DFT results

Q: What does r2SCAN+rVV10 give for LiCu2Bi8Sb (#164)?
A: The density is 9.20 g/cm³, the energy above competing phases is 49 meV/atom, the cohesive energy is 2.79 eV/atom and the states at Fermi level is 0.165 per eV per atom.

Task: estimate the PBEsol result for ScMnPd2 (#123) (remark: relaxed again into space group Pmmm).
Answer: phonon-limited resistivity at 300 K along the best direction 9.47 μΩ cm, size of the mean spin polarisation of a current that phonons alone scatter 0.00 % and largest spin polarisation along any direction of a current that phonons alone scatter 0.00 %

Task: estimate the HSEsol result for SrSm2Se4 (#122) (remark: without LO-TO splitting).
Answer: top optical phonon 189 cm-1

Q: What does r2SCAN give for Co2Al2Si (#164)?
A: The net moment is 0.00 μB/atom.

Q: What does r2SCAN give for ScGaO3 (#119)?
A: The shear modulus is 79 GPa and the Young's modulus is 208 GPa.

Q: What does PBEsol give for MgHfO2 (#194)?
A: The bulk modulus is 192 GPa.

Task: estimate the r2SCAN result for CdTe3 (#229).
Answer: energy of formation -0.18 eV/atom

Q: What does r2SCAN give for CaInO2 (02-21) (#166) (remark: perhaps lowered by a distortion)?
A: The surface energy is 0.05 J/m2.

Task: estimate the r2SCAN result for Sc2TlC (#166).
Answer: volume 18.6 Å³/atom

Task: estimate the PBEsol result for Li5Ge4 (#38).
Answer: net moment 0.00 μB/atom

Q: What does r2SCAN+rVV10 give for ordered BaTa0.5Nb0.5O3 (#225)?
A: The energy of formation is -3.21 eV/atom.

Q: What does PBEsol give for In2Ti9N8 (P-3m1)?
A: The energy of formation is -1.66 eV/atom.

Task: estimate the r2SCAN result for Be2GeO4 (110) (#122).
Answer: surface energy 1.14 J/m2

Task: estimate the r2SCAN result for Cd3Zn5Br16 (C2).
Answer: shear modulus 4 GPa and Young's modulus 11 GPa

Q: What does r2SCAN give for ordered Hf0.4Zr0.2Ti0.4N (001) (#139)?
A: The work function is 2.05 eV.

Task: estimate the r2SCAN result for Au3ScO6 (P-1) (temperature: 300).
Answer: lattice thermal conductivity along c at 300 K by the Boltzmann equation in r2SCAN 10.56 W/(m K)

Task: estimate the PBEsol result for cubic Laves phase MgCu2.
Answer: net moment 0.00 μB/atom

Q: What does HSE06 give for CuIrO2 (#166)?
A: The volume is 12.2 Å³/atom.

Q: What does r2SCAN+U give for zircon-type lutetium orthovanadate?
A: The calculated least direct gap is 3.36 eV.
Experiment gives it a band gap of 3.76 eV (optical absorption).

Q: What does r2SCAN give for Rb6ZnTl6Sn6 (#148)?
A: The net moment is 0.00 μB/atom.

Task: estimate the HSE06 result for Sr4SnO6 (R-3c).
Answer: volume 15.4 Å³/atom

Task: estimate the r2SCAN result for Lu2IrB2 (#127).
Answer: volume 14.2 Å³/atom

Q: What does r2SCAN give for Nb6PtGe (Pm-3)?
A: The volume is 17.2 Å³/atom.

Q: What does r2SCAN+U give for orthorhombic yttrium orthoferrite (#62)?
A: The shear modulus is 91 GPa and the Young's modulus is 236 GPa.